Compound, Symmetry, Case, experiment, Theory, Remark, Result
ordered Mg0.2Zn0.8Se, Cm, -, -, DFT-PBEsol, -, harmonic mean of the directional hole effective masses 0.273 m0
sodium hydride, Fm-3m, "(110)-oriented surface, 6.8 Å film", -, revPBE, -, computed minimum direct energy gap 3.535 eV
orthorhombic barium metaplumbate, -, "neutral lithium interstitial defect, 30-atom cell", -, DFT-PBEsol, -, displacement d_max of the most displaced host atom 0.351 Å
Ta2WCo9, R-3m, "(0001)-oriented surface, 18.4 Å film", -, DFT-PBEsol, -, WF 5.04 eV
CrVS4, P-6m2, "neutral chromium-on-vanadium antisite, 24-atom cell, from the pure elements", -, SevenNet-l3i5 (machine-learned potential), doubtful: it includes the strain energy of another functional's geometry, defect formation energy 0.53 eV
GaAl3AsSb3, R3m, "(11-20) surface, 6.5 Å film", -, r²SCAN+rVV10, -, ionization potential 5.17 eV
magnesium tin nitride, R3m, "(11-20)-oriented surface, 6.8 Å film", -, r²SCAN+rVV10, -, ionization potential 5.31 eV
ZrTaTe4, P-3m1, "niobium substituting for tantalum, 1 in 4", -, rev-vdW-DF2, -, a-axis length 3.790 Å; c-axis lattice parameter 13.48 Å; mean dopant–neighbour distance over the 6 closest atoms 2.827 Å; relative change in mean atomic volume -0.281 %
In2AlAs3, P3m1, "neutral arsenic monovacancy (next to 1 Al and 3 In), 24-atom cell", -, DFT-r2SCAN, -, average outward breathing displacement of the defect's nearest neighbours -0.188 Å; displacement d_max of the most displaced host atom 0.327 Å
ordered Mg0.5Cd0.5S, P3m1, -, -, HSE06@PBE, -, computed width of the largest electronic gap close to EF 2.994 eV; computed energy gap between occupied and unoccupied states 2.994 eV
Al2NP, R-3m, "neutral nitrogen monovacancy, 28-atom cell", -, DFT-PBEsol, -, average outward breathing displacement of the defect's nearest neighbours -0.018 Å; displacement d_max of the most displaced host atom 0.118 Å
SbAs, R3m, -, SbAs (R-3m): volume 25.35 Å³/atom (diffraction), AM05, -, mean atomic volume 26.0 Å³ per atom
InGaSbAs, P3m1, "(11-20) surface, 6.4 Å film", -, DFT-PBEsol, -, surface energy γ 0.39 J m⁻²
YSc2InAlN5, Imm2, -, -, DFT-HSE06, doubtful: it includes the strain energy of another functional's geometry, ΔE_mix vs. Imm2 Sc3InAlN5 and Imm2 Y3InAlN5 4.793 meV/atom
Mn2CoAu, P4/mmm, "(110)-oriented surface, 6.3 Å film", -, DFT-PBEsol, not the ground state, net magnetic moment μ 2.30 μB/atom
hafnium monosilicide, -, "(10-10) slab, about 13 Å thick", -, DFT-PBE, -, WF 4.48 eV
MgPbSSe, R3m, "(11-20)-oriented surface, 8.1 Å film", -, DFT-PBE, -, conduction band minimum below the vacuum level 3.24 eV
cubic gallium phosphide, -, -, band gap 2.3 eV (p-type), HSE06@PBE, -, computed band gap 2.26 eV
MoSSe, P-6m2, "neutral selenium-on-sulfur antisite, 24-atom cell", "MoSSe (Janus 1H monolayer, P3m1): optical gap 1.75 eV (monolayer, 77 K, photoluminescence)", HSEsol, -, computed width of the largest electronic gap close to EF 1.176 eV; computed energy gap between occupied and unoccupied states 1.176 eV
ZrPbPBr, Pmn21, "free-standing 2D crystal, 2 layers", -, PBE+D3(BJ), -, cleavage energy Ecl 0.43 J m⁻²
In6PN5, P31m, "(10-10)-oriented surface, 16.4 Å film", -, DFT-PBEsol, -, conduction band minimum below the vacuum level 4.76 eV
galena (lead sulfide), Fm-3m, "(001)-oriented surface, 12.1 Å film", -, CHGNet 0.3.0 (machine-learned potential), -, surface energy γ 0.10 J m⁻²
rock salt zirconium carbide, -, -, "volume 12.98 Å³/atom (298 K, diffraction)", DFT-PBE, -, mean atomic volume 13.1 Å³ per atom
PbCdTe2, Pmn21, "(100)-oriented surface, 4.6 Å film", -, DFT-PBE, -, conduction band minimum below the vacuum level 4.12 eV